Calculated properties

Formula & Symmetry & System & Method & Remark & Result & observed \\
\hline
Zr2NbC3 & Pnma & - & r2SCAN & - & volume 12.4 Å³/atom & - \\
ordered Cu$_{2}$Cd$_{0.5}$Zn$_{0.5}$SnS$_{4}$ & P$\bar{4}$2m & - & r2SCAN & - & formation energy -0.55 eV/atom & - \\
NiCuAl & P4mm & (001) surface, no spin & r2SCAN & - & surface energy 1.73 J/m2 & - \\
V$_{3}$CaO$_{8}$ & P2$_{1}$/m & - & r2SCAN+U & - & calculated least direct gap 1.74 eV & - \\
WBe$_{4}$O$_{7}$ & F$\bar{4}$3m & temperature: 300, mass of: W, mass: 48.0 & Boltzmann equation in r2SCAN, with W's mass set to 48 & - & share of the lattice thermal conductivity that is tunnelling between modes at 300 K by the Boltzmann equation in r2SCAN, with one element's mass changed 1.57 %; share of the heat-carrying phonons' scattering that is by four-phonon collisions at 300 K by the Boltzmann equation in r2SCAN, with one element's mass changed 2.9 %; free path beyond which half of the heat is carried at 300 K by the Boltzmann equation in r2SCAN, with one element's mass changed 150.2 nm; lattice thermal conductivity along a at 300 K by the Boltzmann equation in r2SCAN, with one element's mass changed 58.61 W/(m K); lattice thermal conductivity along b at 300 K by the Boltzmann equation in r2SCAN, with one element's mass changed 58.61 W/(m K); lattice thermal conductivity along c at 300 K by the Boltzmann equation in r2SCAN, with one element's mass changed 58.61 W/(m K) & - \\
spinel Fe$_{2}$MnO$_{4}$ & - & start: r²SCAN+U & G₀W₀@r2SCAN+U & - & band gap by G0W0 from r2SCAN+U 1.81 eV; least direct gap within one spin by G0W0 from r2SCAN+U 1.81 eV; splitting of the conduction edge between the spins by G0W0 from r2SCAN+U 2.09 eV; splitting of the valence edge between the spins by G0W0 from r2SCAN+U 1.10 eV & Fe2MnO4 (Fd-3m): optical gap = 1.5 eV (nanostructure, 6 nm, diffuse reflectance) \\
Au$_{4}$Ag$_{4}$Ba$_{3}$ (107) & Immm & - & r2SCAN & - & surface energy 0.61 J/m2 & - \\
ZnCa$_{2}$Se$_{2}$S & Cmc2$_{1}$ & - & HSE06 & - & formation energy -1.66 eV/atom & - \\
Al$_{2}$Cu$_{15}$La$_{2}$ & R$\bar{3}$m & - & r2SCAN & - & London penetration depth without defects in r2SCAN, with any correction for spin-orbit coupling 65 nm; coherence length without defects in r2SCAN, with any correction for spin-orbit coupling 500 nm; product of λ and the phonons' mean square energy in r2SCAN, with any correction for spin-orbit coupling 125 meV²; logarithmic mean energy of the phonons that couple in r2SCAN, with any correction for spin-orbit coupling 12.2 meV & - \\
Cd4ZnTe5 & I-4 & temperature: 300 & r2SCAN & - & lattice thermal conductivity in its best direction at 300 K by the Boltzmann equation in r2SCAN 4.64 W/(m K); mean lattice thermal conductivity with one isotope of each element at 300 K by the Boltzmann equation in r2SCAN 4.55 W/(m K); share of the heat-carrying phonons' scattering that is by four-phonon collisions at 300 K by the Boltzmann equation in r2SCAN 21.1 %; free path beyond which half of the heat is carried at 300 K by the Boltzmann equation in r2SCAN 178.1 nm; lattice thermal conductivity along a at 300 K by the Boltzmann equation in r2SCAN 4.64 W/(m K); lattice thermal conductivity along b at 300 K by the Boltzmann equation in r2SCAN 4.64 W/(m K) & - \\
MgDy$_{4}$S$_{7}$ & Cm & - & BSE on r2SCAN & - & linear dichroism of the S K edge 0.08 Mb; depth of the S K edge's first peak under the conduction band by the Bethe-Salpeter equation -7.2 eV & - \\
Ba3CaIr2O9 & P-3m1 & - & r2SCAN & the magnetic order is undecided & largest atomic moment 0.82 μB; magnetisation 0.22 T; size of the spin polarisation at Fermi level 100 %; lead of parallel spins over the best other order 1 meV per magnetic atom & - \\
Ga$_{2}$Pd$_{2}$Sm & I4/mmm & - & r2SCAN & 4f moments left out & magnetic moment 0.00 μB/atom & - \\
AlRh$_{3}$Ca$_{2}$ & R$\bar{3}$m & - & r2SCAN & - & formation energy -0.65 eV/atom & - \\
SrAg & Cmcm & spin-orbit: if heavy & linear response in r2SCAN & - & electron-phonon coupling λ in r2SCAN, with any correction for spin-orbit coupling 0.23 & - \\
ZnCu$_{2}$GeTeS$_{3}$ & Cm & - & r2SCAN & - & static dielectric constant 12.2 & - \\
SnZrO$_{3}$ & R$\bar{3}$ & - & AMSET without the carriers' screening of phonons (r2SCAN's bands fitted to HSE06's, with spin-orbit coupling) & - & share of polar phonons in the pure crystal's scattering of holes at 600 K 98 %; ratio of the best axis's peak power factor with holes at 600 K by AMSET to the worst axis's at that doping 1.6; peak power factor with holes at 600 K by AMSET along the best axis 2.3 μW/(cm K²); conductivity with 10¹⁹ holes per cm³ at 600 K by AMSET 18 S/cm; mobility with 10¹⁹ holes per cm³ at 600 K by AMSET 11 cm²/(V s) & - \\
Al$_{4}$PbBaO$_{8}$ & Imm2 & - & HSE06 & - & formation energy -2.85 eV/atom & - \\
chalcopyrite GaLiTe$_{2}$ & - & - & r2SCAN+rVV10 & - & shear modulus 14 GPa; Young's modulus 37 GPa & - \\
Cu2FeSiSe4 & Pmn21 & - & r2SCAN & - & density 5.18 g/cm³; energy above competing phases 27 meV/atom; cohesive energy 3.77 eV/atom & - \\
ilmenite TiCdO$_{3}$ & R$\bar{3}$ & - & HSE06 & - & lattice thermal conductivity in its best direction at 300 K by the Boltzmann equation in HSE06 5.91 W/(m K) & - \\
HfTaC2 & R-3m & - & G₀W₀@r2SCAN & - & lifetime of electrons at 2 eV by G0W0 10.8 fs; inelastic mean free path of electrons at 2 eV by G0W0 7.6 nm; inelastic mean free path of electrons at 5 eV by G0W0 1.81 nm; lifetime of holes at 2 eV by G0W0 18.6 fs; inelastic mean free path of holes at 2 eV by G0W0 11.8 nm & - \\
GaPdV$_{6}$ & Pm$\bar{3}$ & - & r2SCAN & - & magnetic moment 0.00 μB/atom & - \\
BiGd & P4/mmm & - & r2SCAN, with independent particles & - & film's extinction coefficient k at 365 nm 2.37; film's refractive index n at 365 nm 2.75 & - \\
Ba3Sn2P4 & P21/c & - & strained cells' stresses (r2SCAN+rVV10) & - & longitudinal modulus, as AMSET was given it 77 GPa & - \\
CdBa$_{2}$Te$_{3}$ & Pnma & - & r2SCAN+rVV10 & - & lattice thermal conductivity in its best direction at 300 K by the Boltzmann equation in r2SCAN 1.37 W/(m K) & - \\
Ba$_{2}$K$_{2}$O$_{3}$ & R$\bar{3}$m & - & r2SCAN & - & formation energy -2.04 eV/atom & - \\
MgLi$_{2}$GeO$_{4}$ & Pmn2$_{1}$ & - & r2SCANh & - & magnetic moment 0.00 μB/atom & - \\
CoNbTa & Fmmm & - & PBEsol & - & density 12.22 g/cm³; energy above competing phases 0 meV/atom; states at Fermi level 0.79 per eV per atom & - \\
Al$_{3}$Ti$_{2}$Hf$_{3}$ & P6$_{3}$/mcm & - & r2SCAN & - & density 7.91 g/cm³; energy above competing phases 14 meV/atom; cohesive energy 5.29 eV/atom; states at Fermi level 0.86 per eV per atom & - \\
ordered In$_{0.5}$Ga$_{0.5}$Bi & P$\bar{4}$m2 & - & r2SCAN+rVV10 & - & width of the hyperbolic range of photon energy 0.00 eV; chroma C* 7; lightness L* 87; redness a* -3; yellowness b* 6; least plasma energy over polarisations 2.80 eV & - \\
Al$_{2}$CaO$_{4}$ & P2$_{1}$ & - & r2SCAN & - & electronic permittivity 2.79 & - \\